DFT results

- MgZn2O3 (Pmn21), neutral Mg-on-Zn antisite (site 2 of 2), 48-atom cell: M08-SO calculated largest Eg near the Fermi energy 5.462 eV, calculated energy gap between occupied and unoccupied states 5.462 eV [experiment: MgZn2O3 (alloy, P63mc): band gap = 3.99 eV (film, optical transmission)]
- ordered WSe1.5Te0.5, substitutional S on the Se site (site 1 of 3) in a sheet, doped with 16.7% sulfur: DFT-LDA (remark: doubtful) EA 5.36 eV
- behoite (BeH2O2), substitutional Se on the O site (site 2 of 2), 1 of 16 replaced: HSE calculated largest Eg near the Fermi energy 5.086 eV, calculated energy gap between occupied and unoccupied states 5.086 eV
- (11-20)-oriented ordered Cd0.8Zn0.2Se0.4Te0.6 surface (R3m, no. 160), 6.6 Å thick film: r²SCAN calculated minimum vertical band gap 1.886 eV
- (100)-oriented HgLiFrSe2 surface (I-4m2, no. 119), 6.6 Å thick film: PET-MAD-S 1.6 (machine-learned potential) surface energy per unit area 0.39 J/m2
- IrRb3O4 (I4/mmm, no. 139), substitutional Rh on the Ir site, 1 of 4 replaced: GGA-PBEsol ΔE_sub 1.10 eV
- Nb4Ti5 (Fmmm, no. 69): HSE E_form 0.10 eV per atom
- NiPt3Se8 (R-3m, no. 166), substitutional Cl on the Se site (next to 3 Pt), 1 of 32 replaced: r2SCAN+D3(BJ) a 7.277 angstrom, c-axis length 17.02 angstrom, average distance from the dopant site to its 3 nearest neighbors 2.531 angstrom, atomic volume change ΔΩ/Ω0 -0.209 %
- monoclinic NbYO4, substitutional K on the Y site, 1 of 4 replaced: GGA-PBEsol total magnetic moment per cell 2 Bohr magnetons, highest spin magnetic moment among all atomic sites 0.284 Bohr magnetons
- (110)-oriented GaCuOS surface (P2_1/c, no. 14), 8.9 Å thick film: optB86b-vdW EA 4.30 eV
- (100)-oriented CrTa4 surface (I4/m, no. 87), 3.6 Å thick film: HSE electronic density of states near the Fermi level (within about 0.2 eV) 0.720 states/eV per atom, near-EF spin polarization -9.98 %, highest spin magnetic moment among all atomic sites 4.141 Bohr magnetons
- (11-20)-oriented AuSr2N surface (R-3m, no. 166), 5.7 Å thick film: vdW-DF2 (remark: doubtful: it includes the strain energy of another functional's geometry) surface energy per unit area 0.75 J/m2
- (110)-oriented La5NS4 surface (I4/mmm, no. 139), 8.6 Å thick film: HISS calculated bandgap 0.00 eV
- RhLaGe, slab model of the (11-20) surface, approximately 8 Å thick, indexed in the ordered unit cell, with Si on the outermost Ge sites: HSE (remark: doubtful: this k-mesh is coarse for a metal) E_vac − EF 3.84 eV
- (100)-oriented Rh2O3(II)-type Fe2O3 surface (Pbcn, no. 60), 10.3 Å thick film: GGA-PBEsol electronic density of states near the Fermi level (within about 0.2 eV) 0.673 states/eV per atom, near-EF spin polarization -87.66 %, highest spin magnetic moment among all atomic sites 2.368 Bohr magnetons
- Cu3Ca3P2Sb (P-62m, no. 189): r²SCAN volume per atom 18.9 Å^3/atom
- TlEr (Pm-3m, no. 221): MS0 electronic density of states near the Fermi level (within about 0.2 eV) 3.377 states/eV per atom, mean Fermi speed 1.235 10⁵ m/s, near-EF spin polarization -80.16 %, highest spin magnetic moment among all atomic sites 2.763 Bohr magnetons
- (110)-oriented BeSiSb2 surface (I-42d, no. 122), 10.2 Å thick film: r²SCAN mean NN distance 2.469 angstrom, film thickness measured between the outermost atomic centers 8.863 angstrom, minimum atomic pair distance r_min 2.400 angstrom
- (11-20)-oriented Ca2BaBr6 surface (P-31m, no. 162), 11.0 Å thick film: WC ionization potential (IP) 6.88 eV
- infinite-layer CuSrO2: DFT-LDA electronic density of states near the Fermi level (within about 0.4 eV) 0.231 states/eV per atom
- Pt5MnAs (P4/mmm, no. 123): r²SCAN electronic density of states near the Fermi level (within about 0.4 eV) 0.433 states/eV per atom, near-EF spin polarization 20.45 %, highest spin magnetic moment among all atomic sites 4.275 Bohr magnetons, orbital moment m_orb of the most strongly magnetic element 0.025 Bohr magnetons
- (11-20)-oriented Bi2Sb2Te3 surface (R-3m, no. 166), 8.7 Å thick film: HSE calculated bandgap 0.39 eV
- InAuZrMg (F-43m, no. 216): DFT-LDA (remark: doubtful: the average over energy may be far from the value at the Fermi level itself, and can even change the other way) electronic density of states near the Fermi level (within about 0.4 eV) 0.679 states/eV per atom
- LaCaS2 (P4/mmm, no. 123): optB88-vdW (remark: doubtful: it includes the strain energy of another functional's geometry) E_form -2.37 eV per atom